Calculated properties

PET-OMat-S (machine-learned potential) predicts that HfNbV2C4 [P2/m] has a lowest optical phonon frequency at Γ (imaginary shown as negative) of 85.97 cm⁻¹.
r2SCAN meta-GGA predicts that AlSc2In [Pmmm] (on the lattice of MgSc2In) has a lowest optical phonon frequency at Γ (imaginary shown as negative) of 114.5 cm⁻¹.
r2SCAN meta-GGA gives Nb2MoRu [Fm-3m] a lowest optical phonon frequency at Γ (imaginary shown as negative) of 192.7 cm⁻¹.
DFT (PBEsol) predicts that PtLiZn [I4mm] has a lowest optical phonon frequency at Γ (imaginary shown as negative) of 163.0 cm⁻¹.
HSE06 hybrid DFT gives Y3Au2In [P4/mmm] (biaxial ε∥ = +1%, (100) plane) a lowest optical phonon frequency at Γ (imaginary shown as negative) of 44.43 cm⁻¹.
Measurements on BeO (P63mc) at ambient pressure find a thermal conductivity of 370 W/(m K) (300 K). Measurements on BeO (bromellite, P63mc) at ambient pressure find a thermal conductivity of 370 W/(m K) (in the basal plane). Measurements on BeO (wurtzite, P63mc) at ambient pressure find a thermal conductivity of 250 W/(m K) (ceramic). DFT (PBEsol) predicts that beryllium oxide [P6_3/m] (under an applied pressure of 1.5 GPa) has a lowest optical phonon frequency at Γ (imaginary shown as negative) of 236.7 cm⁻¹, an average lattice thermal conductivity at room temperature of 91.80 W m⁻¹ K⁻¹, a κ_lat ⊥ c at room temperature of 61.24 W m⁻¹ K⁻¹, a lattice contribution to the c-axis thermal conductivity at room temperature of 152.9 W m⁻¹ K⁻¹ and an average κL at room temperature (isotopically pure) of 92.09 W m⁻¹ K⁻¹.
r2SCAN meta-GGA gives Pd5Pt [P4/mmm] (fixed Pd5Ni cell) a lowest optical phonon frequency at Γ (imaginary shown as negative) of 71.91 cm⁻¹.
HSE06 hybrid DFT predicts that ZnTiGa2 [P4/mmm] has a lowest optical phonon frequency at Γ (imaginary shown as negative) of 152.0 cm⁻¹.
SevenNet-l3i5 (machine-learned potential) predicts that PbCl2 [P21/m] (+0.5% biaxial strain in the (100) plane) has a lowest optical phonon frequency at Γ (imaginary shown as negative) of 33.54 cm⁻¹.
PBEsol+U predicts that Sr2BiTaO6 [Fm-3m] has a lowest optical phonon frequency at Γ (imaginary shown as negative) of -206.3 cm⁻¹.
MACE-MPA-0 (machine-learned potential) gives TaNiCo4 [F-43m] a lowest optical phonon frequency at Γ (imaginary shown as negative) of 83.75 cm⁻¹.
PET-OMAD-S+D3(BJ) (machine-learned potential) gives SiSSe [Ima2] (+1% biaxial strain in the (010) plane) (remark: doubtful: it relaxed to a cell whose proportions differ from the given one's by over 8%) a lowest optical phonon frequency at Γ (imaginary shown as negative) of 74.13 cm⁻¹.
DFT-LDA predicts that CdGaAsSe [R3m] has a lowest optical phonon frequency at Γ (imaginary shown as negative) of 40.94 cm⁻¹.
DFT-LDA gives half-Heusler VCoSn a lowest optical phonon frequency at Γ (imaginary shown as negative) of 234.7 cm⁻¹.
SevenNet-l3i5 (machine-learned potential) predicts that Ga4NP2Sb [R3m] has a lowest optical phonon frequency at Γ (imaginary shown as negative) of 34.56 cm⁻¹.
HSE06 hybrid DFT gives MgCd2Se3 [Cmc2_1] (biaxial ε∥ = +2%, (001) plane) a lowest optical phonon frequency at Γ (imaginary shown as negative) of 42.14 cm⁻¹.